Simulation summary

r²SCAN gives Sn3Ge5 [I-42m] a V/N of 22.1 Å³ per atom.
MACE-MPA-0 (machine-learned potential) predicts that B19 MoIr [Pmma] has a V/N of 14.9 Å³ per atom. Experiment gives it a volume of 14.64 Å³/atom (diffraction).
HSE gives CuNiY$_2$ [Amm2] (on the lattice of La2NiCu) an average DOS within approximately ±0.2 eV of the Fermi level of 0.647 states/eV per atom and an avg. Fermi velocity v$_F$ of 3.934 10⁵ m/s.
DFT-LDA predicts that HfGeN2O [I4mm] (on the lattice of HfZrN2O) has an average DOS within approximately ±0.2 eV of the Fermi level of 0.064 states/eV per atom.
PET-OMAD-S (machine-learned potential) predicts that GaIn2BP4 [Amm2] has a formation enthalpy of -0.08 eV atom⁻¹.
r²SCAN predicts that Ru$_2$V [Immm] (remark: without LO-TO splitting) has an ω$_{max}$(Γ) of 236 cm-1.
GW (G0W0 from r²SCAN) gives Ge$_4$N$_8$PbSi [R3m] a computed direct band gap of 2.049 eV.
MACE-MPA-0 (machine-learned potential) gives Co$_5$Zr [F$\bar{4}$3m] a V/N of 12.8 Å³ per atom.
GGA-PBEsol predicts that AlB$_7$Zr$_4$ [P$\bar{6}$m2] has an average DOS within approximately ±0.4 eV of the Fermi level of 0.117 states/eV per atom, a shear modulus (VRH average) of 195.2 GPa, an E$_{VRH}$ of 451.2 GPa, a frequency of the highest optical mode at Γ in the computed cell of 790.4 cm-1, a ν$_H$ of 0.155 and a longitudinal sound speed in the polycrystalline material of 9.017 km s⁻¹.
AM05 gives CoSiV [F$\bar{4}$3m] (+0.8% biaxial strain in the (001) plane) a computed direct band gap of 0.943 eV.
PBE0 gives CuFr$_2$I$_6$Mo [Fm$\bar{3}$m] (at 1.5 GPa) (remark: not the ground state) a largest on-site spin moment of 2.563 μB.
OFR2 gives AlCHf$_2$ [R3m] an average DOS within approximately ±0.2 eV of the Fermi level of 0.292 states/eV per atom and an avg. Fermi velocity v$_F$ of 5.358 10⁵ m/s.
PBEsol+D4 gives RbMgH2F [P4/mmm] (+0.75% uniaxial strain along [110]) (remark: without LO-TO splitting) an ω$_{max}$(Γ) of 1099 cm-1.
r²SCAN+SOC predicts that Ca$_2$GaInN$_2$ [P4mm] (at 6 GPa) has a V/N of 16.0 Å³ per atom.
GGA-PBEsol gives MgPbSn$_2$Te$_4$ [P2/m] a length of lattice vector a of 7.623 Å, a unit-cell edge length b of 4.428 Å, a cell length c of 7.678 Å, a D$_{calc}$ of 6.653 g/cm³, a mean nearest-neighbour (NN) spacing of 3.080 Å and a lattice angle β of the conventional cell of 109.4 deg.
HSE predicts that CaPd2P4 [I4/mmm] (on the lattice of BaPd2P4) (remark: without LO-TO splitting) has an ω$_{max}$(Γ) of 511 cm-1.